Computed values

BEEF-vdW predicts that the (11-20) surface of BaIrNiZn (space group R3m, no. 160) (8.5 Å film) (remark: doubtful: it includes the strain energy of another functional's geometry) has a γ_surf of 1.03 J m-2.
r2SCAN meta-GGA gives a neutral Li vacancy defect in LiCuAl₂Se₄ (space group I-4, no. 82) (64-atom cell) an average outward movement of the atoms coordinating the defect site of -0.123 Å and a largest atomic shift in the host crystal of 0.123 Å.
When undoped Sr3V2O8 (R-3m) is measured, the band gap is 3.75 eV (powder, UV-vis diffuse reflectance). r2SCAN meta-GGA gives Ce replacing Sr (6-fold site) in palmierite-type Sr₃V₂O₈ (1 in 6) (remark: doubtful: the cell isn't fully relaxed) a calculated max. energy gap near EF of 3.671 eV and a calculated gap between the highest occupied and lowest unoccupied levels of 0.000 eV.
HSE06 hybrid DFT gives Mg4Pd2Sn5 (space group P2/m) a density of states within about 0.4 eV of the Fermi energy of 0.323 states/eV per atom.
r2SCAN meta-GGA gives a neutral S vacancy (site 1 of 3) in a sheet of AgP2VS6 (20-atom cell) (remark: not the ground state) a density of states within about 0.4 eV of the Fermi energy of 0.181 states/eV per atom, a spin polarisation near the Fermi level of 72.80 %, a total magnetization of the cell of 4 μB and a maximum spin magnetic moment on a single atom of 1.887 μB.
r²SCAN+SOC predicts that the (1 1 0) surface of TiTaWAl (space group F-43m, no. 216) (6.7 Å film) has a density of states within about 0.2 eV of the Fermi energy of 0.613 states/eV per atom.
DFT-LDA gives C replacing N (site 3 of 4) in In₆N₄PAs (space group P3m1, no. 156) (1 in 12) (remark: doubtful) a total magnetization of the cell of 0.000 μB and a maximum spin magnetic moment on a single atom of 0.000 μB.
r2SCAN meta-GGA gives the (010) surface of Fe2CoPt3 (space group Cmmm) (5.7 Å film) an E_vac − EF of 4.95 eV.
vdW-DF2 predicts that CsHg₂TlTeSe₃ (space group P1, no. 1) (remark: doubtful: it includes the strain energy of another functional's geometry) has an E_mix (ref. CsHg₂TlTe₄ and CsHg₂TlSe₄, both I222) of 4.538 meV atom⁻¹.
r²SCAN+SOC predicts that the (1 0 0) surface of CsCdInP₂ (space group C2/m, no. 12) (6.8 Å film) has a calculated minimum direct energy gap of 1.248 eV.
PET-OMAD-S (machine-learned potential) gives I replacing Se (site 3 of 5) in ordered PbSn₂S₀.₅Se₂.₅ (space group P1, no. 1) (1 in 10) a substitutional energy of 0.35 eV.
DFT (PBEsol) predicts that the (110) surface of SnTe2 (space group Pa-3) (5.3 Å film) has an IP of 4.79 eV.